r2SCAN gives Nb2ZnN (Cmcm) a density of 8.10 g/cm³, an energy above competing phases of 128 meV/atom, a cohesive energy of 5.48 eV/atom and a states at Fermi level of 0.33 per eV per atom.
r2SCAN predicts that CoNa2N (P-3m1) has a volume of 15.7 Å³/atom.
r2SCAN gives gallium sesquisulfide (Cmc2_1) a density of 3.52 g/cm³, an energy above competing phases of 10 meV/atom and a cohesive energy of 3.69 eV/atom. In experiments on Ga2S3 (Cc), the density is 3.65 g/cm³ (298 K) and the cohesive energy is 3.92 eV per atom (heats of formation).
r²SCAN+rVV10 predicts that a (0001) slab of LaTl2Sb4O12Cl (R-3) (remark: may be polar) has a surface energy of 0.62 J/m2.
r²SCAN+rVV10 gives zinc metavanadate (Ccce) a bulk modulus of 62 GPa. Measurements on ZnV2O6 (monoclinic ambient phase, C2/m) find a bulk modulus of 129 GPa (300 K, high-pressure synchrotron powder XRD).
r²SCAN+U gives La7Ni8ScO32 (P1) a largest atomic moment of 0.95 μB.
r2SCAN predicts that a (111) slab of Mg2ScO5B (Pbam) (remark: about 0.4 eV less on a face of like energy) has a semilocal electron affinity of 1.86 eV and a semilocal ionisation energy of 6.06 eV.
a learned potential, harmonic, on a structure that the potential relaxed and DFT didn't gives Sn2Zn7Na2As8 (P-4m2) a lowest optical phonon at Γ (negative if imaginary) by a learned potential of 27 cm⁻¹, a highest phonon at Γ without the LO shift by a learned potential of 256 cm⁻¹, a lowest phonon among the waves that double the cell (negative if imaginary) by a learned potential of 15 cm⁻¹, a most imaginary phonon (negative, or 0 if there is none) by a learned potential of 0 cm⁻¹, a top of the phonon spectrum by a learned potential of 261 cm⁻¹ and a mean phonon frequency by a learned potential of 150 cm⁻¹.
r2SCAN predicts that a (100) slab of cubic titanium monocarbide (slab: large) has an adsorption energy of OH by r2SCAN of 0.38 eV.
r2SCAN gives GaTiSc2 (P-3m1) a shear modulus of 41 GPa and a Young's modulus of 106 GPa.
r2SCAN predicts that Co7Sc4Sb4 (P-43m) has an energy of formation of -0.45 eV/atom.
r2SCAN gives copper vanadium selenide (Fmm2) a computed band gap of 0.80 eV.
HSE06+D3 gives ordered BeTe0.5Se0.5 (R3m) a net moment of 0.00 μB/atom.
r2SCAN gives BaIrTe2 (P4/nmm) a density of 7.97 g/cm³, a cohesive energy of 4.39 eV/atom and a states at Fermi level of 0.465 per eV per atom.
PBEsol predicts that HgIn2SnP4 (P-42m) has an energy of formation of -0.09 eV/atom.
r2SCAN gives PtNb2C (P6_3/mmc) a net moment of 0.00 μB/atom.
an optimally tuned hybrid (PBE-based) predicts that chalcopyrite CuGaTe2 (I-42d) has a tuned share of exact exchange at short range of 28.0 % and a spread of the Wannier function that it's tuned on of 7.09 Å².
r2SCAN gives Th2HSe (P4/nmm) an energy of formation of -0.98 eV/atom.
r²SCAN+rVV10 predicts that Be6BPO4N4 (Pmn21) has a volume of 7.0 Å³/atom.
HSE06 predicts that NbZr2O2N3 (Cmcm) has a computed band gap of 3.65 eV.
HSE06 gives AlMnAgBaS4 (I-4) a net moment of 0.00 μB/atom.
r²SCAN+rVV10 gives FeSb8(BF4)7F36 (Cm) an energy of formation of -2.60 eV/atom.
HSE06 gives terbium sesquisulfide (Pnma) a density of 6.35 g/cm³ and an energy above competing phases of 16 meV/atom. In experiments on it, the density is 6.35 g/cm³ (type A, calculated (X-ray) density).
PBEsol gives Au2Ir3OsZrSc4K (P4mm) a mean surface energy of the equilibrium shape of 0.62 J/m², a share of the equilibrium shape on its main form of face of 72 %, a flatness of the equilibrium shape of 5.05, an elongation of the equilibrium shape of 1, a sphericity of the equilibrium shape of 0.61 and a formation energy of a 5 nm particle of -0.587 eV per atom.